First-principles data

A sheet of 1T-TaS2 (5 monolayers) was studied in PBE+D3(BJ), where its mean nearest-neighbour (NN) spacing equals 2.466 angstrom, its thickness excluding van der Waals radii equals 26.27 angstrom and its mean interlayer distance equals 5.792 angstrom.
a (11-20)-oriented ScInO3 surface [P3m1] (11.8 Å thick layer) was studied in DFT (PBEsol), where its conduction band minimum below the vacuum level equals 3.07 eV.
A Hg substitutional on Al (site 2 of 2) in D022 Al3Ti (1 of 27 replaced) was studied in DFT (PBEsol), where its unit-cell parameter a equals 3.831 angstrom, its c lattice constant equals 8.583 angstrom, its average nearest-neighbor distance at the 12-coordinate dopant site equals 2.848 angstrom and its ΔV/V (per-atom volumes) equals 0.894 %.
Within DFT (PBEsol), a (110)-oriented PbRuFe2 surface [Fm-3m] (6.5 Å thick layer) is found to have an electron work function of 4.39 eV.
a (001)-oriented NiCoGeSi surface [P21] (13.8 Å thick layer) was studied in DFT-LDA (remark: doubtful: it includes the strain energy of another functional's geometry), where its specific surface energy equals 1.52 J/m2.
Within TPSS, Cd4ZnTe5 [Cm] is found to have a computed max. energy gap near E_F of 0.858 eV and a computed occupied-unoccupied gap of 0.858 eV. Experiment gives Cd0.8Zn0.2Te (alloy, F-43m) an optical gap of 1.57 eV (300 K, transmission cut-on energy, optical transmission).
A sheet of YCI was studied in DFT (PBEsol), where its unit-cell parameter a equals 3.834 angstrom, its unit-cell parameter b equals 7.172 angstrom, its mean nearest-neighbour (NN) spacing equals 2.238 angstrom, its thickness excluding van der Waals radii equals 6.911 angstrom and its I–neighbour distance averaged over the 3 closest atoms equals 3.105 angstrom.
Within DFT (PBEsol), a (11-20)-oriented TiBeCTe surface [R3m] (10.0 Å thick layer) (remark: doubtful: the cells may differ in a second way, such as a distortion that only some of them made, so their differences needn't come from the stated change) is found to have a mean nearest-neighbour (NN) spacing of 2.024 angstrom, a distance between the top and bottom atomic planes of the slab of 11.06 angstrom and a shortest nearest-neighbor distance of 1.715 angstrom.
Within r2SCAN meta-GGA, neutral interstitial O in zinc-blende ZrC [F-43m] (calculated in a cell of 32 atoms) is found to have a largest host-atom relaxation distance of 0.139 angstrom.
A neutral vacant Zn site (site 1 of 3) in Zn3MgO4 [P3m1] (calculated in a cell of 32 atoms) was studied in DFT (PBEsol) (remark: doubtful: the moment doesn't fit the electron count, so bands are partly filled on this k-mesh), where its net spin magnetisation per cell equals 1.751 Bohr magnetons and its maximum spin magnetic moment on a single atom equals 0.306 Bohr magnetons.
a (010)-oriented HfTi2CN2 surface [Imm2] (6.5 Å thick layer) was studied in PET-OMat-S (machine-learned potential), where its specific surface energy equals 1.32 J/m2.
a (0001)-oriented hcp Cu surface (16.6 Å thick layer) was studied in EAM (force field), where its specific surface energy equals 1.22 J/m2. When Cu (Fm-3m) is measured, the mean surface energy is 1.67 J/m².
SnSi7C8 [Cm] was studied in r2SCANh, where its computed max. energy gap near E_F equals 2.573 eV and its computed occupied-unoccupied gap equals 2.573 eV.
orthorhombic MoO3 was studied in vdW-DF-C09, where its mean atomic volume equals 12.3 Å^3/atom. When MoO3 (Pnma) is measured, the volume is 12.69 Å³/atom (diffraction).
a (010)-oriented GeSi2N4 surface [P21/m] (4.5 Å thick layer) was studied in DFT (PBE), where its computed smallest direct gap equals 0.688 eV.
SnTiSe4 [P21/m] was studied in PBE+D3(BJ), where its mean interlayer distance equals 5.924 angstrom.